First-principles data

Tl4Nb2S11 (space group P-1, No. 2), on the r2SCAN+rVV10 structure
functional: HSE06 with spin-orbit coupling
calculated least direct gap: 1.86 eV

tantalum tetrachloride (space group C2/m, No. 12)
functional: LAK
energy of formation: -1.66 eV per atom
observed: formation enthalpy = -705 kJ/mol (monoclinic, 298 K)

phenacite-type germanium(IV) nitride
functional: r2SCAN+D3
volume: 12.2 Å³ per atom

scheelite strontium tungstate (space group I4_1/a, No. 88)
functional: HSEsol
energy of formation: -2.73 eV per atom
observed: formation enthalpy = -1639 kJ/mol (298 K, Barin's thermochemical tables)

magnetite (Fe3O4) (space group Fd-3m)
functional: HSEsol
energy of formation: -1.75 eV per atom
observed: formation enthalpy = -1118.4 kJ/mol (magnetite, 298.15 K)

copper zinc silicon sulfide (space group Pmn2_1, No. 31), on the r2SCAN structure
functional: DD-RSH-CAM with spin-orbit coupling
calculated least direct gap: 3.29 eV
observed: smallest direct gap = 3.39 eV (wurtz-stannite, single crystal, E perpendicular to c, extrapolated to 0 K, piezoreflectance)

hematite (iron(III) oxide)
functional: MS2
calculated least direct gap: 0.12 eV
observed: smallest direct gap = 2.58 eV (corundum, photoelectrochemical spectral response)

BiMnO3 (space group C2/c)
functional: revPBE+D3
spin moment of Mn: 3.48 μB
observed: BiMnO3 (monoclinic perovskite, C2): ordered moment = 3.2 μB (for Mn, 20 K, neutron powder diffraction)

Th3N4 (space group R-3m)
functional: BLYP
energy of formation: -1.64 eV per atom
observed: formation enthalpy = -1.947 eV/atom (298 K)

dhcp La (space group P63/mmc)
functional: B3LYP
net moment: 0.00 μB per atom

spinel MnCr2S4 (space group Fd-3m)
functional: LAK
lattice constant a: 10.240 Å
observed: a = 10.116 Å (X-ray diffraction of powdered crystals)

L12 YPd3 (space group Pm-3m)
functional: MS2
net moment: 0.00 μB per atom